Sr2HfZrS2O4 [I4/m] / HSE06@PBE / theoretical band gap: 4.1 eV
NiSi [Pmmn], +1.2% strain applied along the [010] axis / GGA-PBEsol / lattice constant a: 2.931 Å / lattice constant b: 3.292 Å / lattice constant c: 4.684 Å / density: 6.377 g/cm³ / mean distance to the nearest neighbour: 2.337 Å / shortest distance from Ni to its first shell of neighbours: 2.337 Å [experiment: NiSi (Pmmn): a = 3.021 Å (synchrotron powder XRD, on the paper's own axes); unstrained NiSi (Pnma): density 5.92 g/cm³]
GeSb2SeTe3 [Cm], -3% biaxial strain in the (010) plane / rev-vdW-DF2 / energy relative to the unstrained cell: 13.36 meV/atom / mean in-plane stress, positive in tension: -2.522 GPa
Li2CuMn3O8 [R3m] / GGA-PBEsol / density of states within about 0.4 eV of the Fermi level: 0.256 states/eV per atom / spin polarisation near the Fermi level: 84.31 % / largest spin moment on one atom: 2.640 μB
trigonal Te [P3_121], -0.75% isotropic strain within the (11-20) plane / PET-MAD-S 1.6+D3(BJ) (machine-learned potential) / volume: 35 Å³ per atom [experiment: unstrained Te (P3121): volume 33.99 Å³/atom (diffraction)]
S3O4 [Pmmm] / SevenNet-l3i5 (machine-learned potential) (remark: doubtful: it includes the strain energy of another functional's geometry) / formation energy: 0.2 eV per atom
SmNi2Si3 [P6/mmm] / GGA-PBE / net magnetic moment: 0.9 μB per atom
ZrTiO4 [Pmma], -3% biaxial strain in the (001) plane / rigid-ion Morse (force field) / volume: 13 Å³ per atom